Simulation summary

Task: estimate the HSE06 result for ordered InSb₀.₅P₀.₅ (I4̄2d).
Answer: calculated direct gap E_g^dir 0.70 eV, density 5.30 g/cm³ and energy relative to competing phases 27 meV/atom

Task: estimate the HSE06 result for lithium orthoborate (P2₁/c).
Answer: calculated direct gap E_g^dir 7.33 eV

Q: What does HSE06 give for Ba2ZnO3 (C2/c)?
A: The calculated direct gap E_g^dir is 4.50 eV.

In the lab, LiAlSe2 (Pna21) shows a band gap of 3.6 eV (powder, optical band gap).
Q: What does HSE06 give for lithium aluminum selenide (I4̄2d)?
A: The calculated direct gap E_g^dir is 3.93 eV.

Task: estimate the r²SCAN+U+rVV10 result for MnIBr₃ (P2/c).
Answer: calculated direct gap E_g^dir 0.50 eV

Q: What does HSE06 give for Ca₂TbRuO₆ (P2₁/c) (remark: 4f levels left out)?
A: The calculated direct gap E_g^dir is 2.70 eV.

Task: estimate the r²SCANh result for Ga₂Si₃O₈ (P1̄) (ISPIN = 1).
Answer: calculated direct gap E_g^dir 5.08 eV and density 3.16 g/cm³

Task: estimate the HSE06 result for MgMnTe₂ (I4̄2d).
Answer: calculated direct gap E_g^dir 3.32 eV and bandgap calculated with spin–orbit coupling (SOC) 3.10 eV

Task: estimate the HSE06 result for ordered Hf₀.₅Zr₀.₅Se₀.₅S₂.₅ (Pm).
Answer: calculated direct gap E_g^dir 1.88 eV

When BeO (wurtzite, P63mc) is measured, the band gap is 10.6 eV.
Q: What does HSE06 give for rock salt beryllium oxide?
A: The calculated direct gap E_g^dir is 10.64 eV.

Task: estimate the HSE06 result for CuIn₄AlSe₈ (P4̄2m).
Answer: calculated direct gap E_g^dir 1.31 eV

Q: What does HSE06 give for CuAu-ordered In₀.₅Al₀.₅As?
A: The calculated direct gap E_g^dir is 1.46 eV, the density is 4.75 g/cm³ and the energy relative to competing phases is 14 meV/atom.

Q: What does r²SCAN0 give for NaCaP (P6̄2m)?
A: The calculated direct gap E_g^dir is 2.99 eV, the density is 2.31 g/cm³ and the energy relative to competing phases is 27 meV/atom.

Q: What does HSE06 give for Lu₃AlO₆ (Cmc2₁)?
A: The calculated direct gap E_g^dir is 5.94 eV and the bandgap calculated with spin–orbit coupling (SOC) is 5.82 eV.

When LiLuF4 (I41/a) is measured, the band gap is 10.4 eV (scheelite, single crystal) and the density is 6.15 g/cm³.
Task: estimate the r²SCAN0 result for scheelite-type lithium lutetium fluoride.
Answer: calculated direct gap E_g^dir 11.43 eV, density 6.31 g/cm³ and energy relative to competing phases -21 meV/atom

Q: What does HSE06 give for YAlSe₃ (Pnma)?
A: The calculated direct gap E_g^dir is 1.38 eV.

Q: What does HSE06 give for SrAs₂O₆ (P6₃/mcm)?
A: The calculated direct gap E_g^dir is 5.91 eV.

Task: estimate the HSE06 result for MgBe₂Te₃ (Cmc2₁).
Answer: calculated direct gap E_g^dir 3.37 eV

Task: estimate the PBE0 result for BaCa₂Y₆O₁₂ (P6̄).
Answer: calculated direct gap E_g^dir 5.31 eV, density 5.16 g/cm³ and energy relative to competing phases 44 meV/atom

Task: estimate the HSE06 result for CaAlTaO₅ (C2/c).
Answer: calculated direct gap E_g^dir 5.65 eV

Task: estimate the HSE06 result for ScInS₃ (R3m).
Answer: calculated direct gap E_g^dir 2.42 eV

Task: estimate the HSE06 result for Ba3AsP2 (P-62m).
Answer: calculated direct gap E_g^dir 1.28 eV, density 4.42 g/cm³ and energy relative to competing phases 12 meV/atom

Q: What does HSE06 give for ordered ZnSnSb₀.₅As₁.₅ (C2)?
A: The calculated direct gap E_g^dir is 0.53 eV.

Experimentally, CsCu5Se3 (Pmma) has a band gap of 1.4 eV (optical absorption).
Task: estimate the HSE06 result for CsCu₅Se₃ (Pmma).
Answer: calculated direct gap E_g^dir 0.99 eV